DFT results

LiFe<sub>6</sub>Ge<sub>4</sub> (R-3m), -0.75% (0001) biaxial strain by PBEsol -> theoretical E<sub>gap</sub> 0.00 eV
ordered AlAs<sub>0.5</sub>Sb<sub>0.5</sub> (P3m1), -2% (0001) biaxial strain by GW (G0W0@PBE) -> theoretical E<sub>gap</sub> 1.01 eV
ordered Mg<sub>0.25</sub>Zn<sub>0.75</sub>O (Cm) by PET-OMat-S+D3(BJ) (machine-learned potential) -> volume 12.1 Å3/atom
VGeO4 (Cmmm) by PBE -> mass per unit volume 5.227 g/cm³, mean nearest-neighbour distance 1.913 Å, lattice parameter a 6.413 Å, unit-cell parameter b 6.449 Å, unit cell dimension c 2.882 Å, average distance from the V site to its 6 nearest neighbors 1.937 Å
ordered Mg<sub>0.25</sub>Zn<sub>0.75</sub>S (Pm) by PBEsol -> average distance from the S site to its 4 nearest neighbors 2.354 Å
ordered Si<sub>2.5</sub>Ge<sub>0.5</sub>N<sub>4</sub> (Pm), +3% (001) biaxial strain by r2SCAN -> lattice parameter a 7.889 Å, unit-cell parameter b 3.022 Å, unit cell dimension c 7.620 Å, mass per unit volume 3.471 g/cm³, mean nearest-neighbour distance 1.748 Å, shortest bond length from Ge to its first coordination sphere 1.816 Å
Ge<sub>2</sub>N<sub>2</sub>O (Cmc2<sub>1</sub>), +1.6% (001) biaxial strain by PBEsol -> volume 14.2 Å3/atom [experiment: unstrained Ge2N2O (Cmc21): volume = 13.68 Å³/atom (diffraction)]
ScSbSeTe<sub>2</sub>, atomically thin sheet by MACE-MPA-0+D3(BJ) (machine-learned potential) -> formation enthalpy -0.70 eV/atom
WMoO6 (P21/m), +1% biaxial strain in the (001) plane by PBE -> longest Mo–X distance (X = first-shell neighbor) 1.912 Å, strain along the (001) plane normal -0.862 %
CdI2, sheet by rSCAN -> conduction-band effective mass 0.47 m0
VSiC<sub>2</sub> (P6<sub>3</sub>mc) by PBEsol -> formation enthalpy 0.08 eV/atom
Gd3ZnAlS7 (P6_3, no. 173) by PBE+U -> net spin moment 1.75 μB per atom
In<sub>2</sub>GaAlO<sub>6</sub> (P-6m2), +2.4% (0001) biaxial strain by PBEsol (remark: without LO-TO splitting) -> highest optical phonon frequency at Γ 734 cm⁻¹
Sn<sub>2</sub>CGe (R3m), +2% uniaxial deformation along [1-100], cell otherwise fixed by MACE-MPA-0 (machine-learned potential) -> ΔE vs. the undeformed cell 2.770 meV/atom, uniaxial normal stress (compression negative) 1.965 GPa
NaInCl4 (R-3m) by PBE+D3(BJ) (remark: doubtful) -> hole effective mass (harmonic mean over directions) 1.705 m0
InGa<sub>7</sub>Se<sub>7</sub>S (P3m1) by r2SCAN+D3(BJ) -> theoretical minimum direct energy gap 1.341 eV
LaNdCuO<sub>4</sub> (I4mm), -0.8% [110] uniaxial strain by PBE (remark: doubtful) -> ΔE vs. the undeformed cell 1.004 meV/atom
Sn3C2Ge (I-4m2) by PBEsol -> volume 19.7 Å3/atom
wurtzite ZnTe (P63mc) by PBEsol -> G<sub>H</sub> 23.97 GPa, Hill Young's modulus E<sub>H</sub> 62.11 GPa, elastic stiffness c11 84.94 GPa, elastic stiffness c12 37.42 GPa, elastic stiffness c13 27.36 GPa [experiment: ZnTe (F-43m): shear modulus = 23 GPa (polycrystal, 298 K), Young's modulus = 61.1 GPa]
Na<sub>2</sub>Cu<sub>2</sub>MoO<sub>6</sub> (C2) by PET-OMat-S (machine-learned potential) -> compression modulus 66 GPa
SnSi<sub>5</sub>C<sub>6</sub> (P3m1) by PET-MAD-S 1.6 (machine-learned potential) (remark: without LO-TO splitting) -> highest optical phonon frequency at Γ 932 cm⁻¹
SnC<sub>3</sub> (Imm2) by vdW-DF -> volume 11.5 Å3/atom
ThNi2Ge2 (I4/mmm) by SevenNet-l3i5 (machine-learned potential) -> formation enthalpy -0.72 eV/atom
WMoN (R3m), under 1.5 GPa by PBE -> average DOS within approximately ±0.2 eV of the Fermi level 0.546 states/eV per atom, ⟨v<sub>F</sub>⟩ 4.020 10⁵ m/s
ordered Sn<sub>0.2</sub>Ge<sub>0.1</sub>Si<sub>0.7</sub> (R3m), +1.5% (0001) biaxial strain by rev-vdW-DF2 -> volume 24.2 Å3/atom
SnHfO<sub>2</sub>S (P4/mmm) by r2SCAN -> mass per unit volume 7.019 g/cm³, mean nearest-neighbour distance 2.312 Å, lattice parameter a 4.068 Å, unit cell dimension c 5.164 Å, average distance from the Sn site to its 12 nearest neighbors 3.150 Å
Zn<sub>3</sub>InAlO<sub>6</sub> (R3m) by r2SCAN -> formation enthalpy -2.05 eV/atom
Hf<sub>3</sub>Nb<sub>5</sub>N<sub>8</sub> (Pmm2) by PBEsol -> formation enthalpy -1.50 eV/atom
ZnSiN<sub>2</sub> (P3m1) by LDA -> conduction-band effective mass 0.27 m0
LaAlO<sub>3</sub> (P3m1) by SCAN -> conduction-band effective mass 0.59 m0
IrPtCu9Al (Imm2) by PBEsol (remark: doubtful: it includes the strain energy of another functional's geometry) -> formation enthalpy -0.06 eV/atom
Pt2ZnAg (P4/mmm), -1% biaxial strain in the (001) plane by PBE (remark: doubtful) -> average DOS within approximately ±0.2 eV of the Fermi level 0.507 states/eV per atom, ⟨v<sub>F</sub>⟩ 5.300 10⁵ m/s, ΔE vs. the undeformed cell 2.086 meV/atom